DFT results

Calculations on tetragonal TlAgZn$_2$Se$_4$ [No. 121] with DFT-HSE06 yield a theoretical least direct gap of 0.87 eV and a theoretical band gap with spin-orbit coupling of 0.76 eV. Calculations on trigonal Bi$_2$CdO$_6$ [No. 162] with DFT-HSE06 yield a theoretical least direct gap of 1.61 eV. Calculations on tetragonal Cd$_2$TeSe [No. 115] with DFT-HSE06 yield a theoretical least direct gap of 1.31 eV, a theoretical band gap with spin-orbit coupling of 1.07 eV, a density of 5.59 g/cm³ and an energy above competing phases of 16 meV/atom. With DFT-HSE06, we obtain for Si2O3Se [Cm] a theoretical least direct gap of 5.10 eV and a theoretical band gap with spin-orbit coupling of 5.05 eV. Calculations on inverse spinel CoGa$_2$O$_4$ [No. 74] with DFT-HSE06 yield a theoretical least direct gap of 2.62 eV, a density of 6.08 g/cm³ and an energy above competing phases of 24 meV/atom. With DFT-HSE06, we obtain for orthorhombic Mg$_2$CdSb$_2$ [No. 73] a theoretical least direct gap of 1.17 eV and a theoretical band gap with spin-orbit coupling of 0.73 eV. With DFT-HSE06, we obtain for hexagonal Al(IO$_3$)$_3$ [No. 173] a theoretical least direct gap of 5.04 eV and a theoretical band gap with spin-orbit coupling of 4.85 eV. With DFT-HSE06, we obtain for monoclinic MnGaO$_3$ [No. 4] a theoretical least direct gap of 2.65 eV, a density of 5.47 g/cm³ and an energy above competing phases of 36 meV/atom. With DFT-HSE06, we obtain for orthorhombic Gd$_3$HfO$_5$N [No. 36] a theoretical least direct gap of 3.13 eV and a theoretical band gap with spin-orbit coupling of 3.12 eV. Calculations on orthorhombic SnGe$_3$O$_8$ [No. 65] with DFT-HSE06 yield a theoretical least direct gap of 3.27 eV and a theoretical band gap with spin-orbit coupling of 3.27 eV. Calculations on orthorhombic Mn$_2$GaO$_6$ [No. 60] with DFT-r2SCAN yield a theoretical least direct gap of 0.32 eV. Calculations on rock-salt LuN with DFT-r2SCAN yield a theoretical least direct gap of 0.89 eV. As measured, it has a smallest direct gap of 1.55 eV (optical absorption edge). With DFT-HSE06, we obtain for hexagonal SrNiO$_3$ a theoretical least direct gap of 3.19 eV. Calculations on Cs2MgBeAs2 [Ibam] with DFT-HSE06 yield a theoretical least direct gap of 1.52 eV and a theoretical band gap with spin-orbit coupling of 1.42 eV. With DFT-r2SCAN, we obtain for Na2Lu4Si8PN17 [Cm] a theoretical least direct gap of 3.47 eV. Calculations on chalcopyrite BeSiN2 [I-42d] with HSE06+D3 yield a theoretical least direct gap of 4.88 eV, a density of 3.35 g/cm³ and an energy above competing phases of -151 meV/atom. Measurements on BeSiN2 (wurtzite, P63mc) find a density of 3.12 g/cm³ (pycnometric).